We ran r²SCAN on trigonal ZnGeWO₆ [P312] and found that its volume is 10.7 Å³/atom.
We ran HSEsol on orthorhombic MoBiCaLiO₆ [Pna2₁] and found that its volume is 14.9 Å³/atom.
We ran r²SCAN on hexagonal Co₁₁Dy₃B₄ [P6/mmm] and found that its volume is 11.7 Å³/atom. When it is measured, the volume is 11.96 Å³/atom (diffraction).
When tetragonal CoGe₂Si₂ [P4bm] is calculated with r²SCAN, the volume is 14.8 Å³/atom.
When monoclinic W₃Sc₂N₆ [Cm] is calculated with r²SCAN, the volume is 10.9 Å³/atom.
When RbLiO2 [C2/m] is calculated with r2SCANh, the volume is 14.0 Å³/atom.
We ran r²SCAN on rhombohedral InKO₂ [R-3m] and found that its volume is 14.5 Å³/atom.
When orthorhombic Ga₈Ge [Fmmm] is calculated with r2SCAN+rVV10, the volume is 17.9 Å³/atom.
When rhombohedral In₃ScS₆ [R3] is calculated with GGA-PBEsol, the volume is 21.6 Å³/atom.
When tetragonal Al₇Mg₁₆Cu₇Tl₂Se₃₂ [P-42m] is calculated with r2SCANh, the volume is 24.6 Å³/atom.
We ran r²SCAN on monoclinic OsTh₃Y₄Ge₂Si₁₀ [Pm] and found that its volume is 20.5 Å³/atom.
We ran r2SCAN+rVV10 on (NO2)SbF6 [Cmmm] and found that its volume is 12.9 Å³/atom.
When Ta3B2C2 [R-3m] is calculated with r²SCAN, the volume is 10.2 Å³/atom.
When tetragonal MgSrGe [P4/nmm] is calculated with r²SCAN, the volume is 26.1 Å³/atom.
We ran r2SCAN+rVV10 on orthorhombic Nb₅Sn₉Se₁₉ [Amm2] (non-spin-polarized) and found that its volume is 24.1 Å³/atom.
We ran r²SCAN on tetragonal Pd₈TaTi₅ [P4/mmm] and found that its volume is 15.6 Å³/atom.
When orthorhombic Hf₂Sc₂Ba₄O₁₁ [Ima2] is calculated with r²SCAN, the volume is 15.5 Å³/atom.
We ran r2SCAN+rVV10 on Ca2MgTe3 [P63/mmc] and found that its volume is 30.0 Å³/atom.
We ran r²SCAN on Ga2Al4O9 [C2/m] and found that its volume is 9.7 Å³/atom.
When Th4RhSn4 [P-43m] is calculated with r²SCAN, the volume is 30.9 Å³/atom.
When orthorhombic Pt₉Pd₄Hf₂ [Cmmm] is calculated with r²SCAN, the volume is 15.6 Å³/atom.
We ran r²SCAN on Ti7V2PbSnC8 [P3m1] and found that its volume is 11.8 Å³/atom.
We ran HSEsol on Ba8Bi8AtCl39 [P1] and found that its volume is 33.4 Å³/atom.
We ran r²SCAN on Ta3AlN [Cmcm] and found that its volume is 14.4 Å³/atom.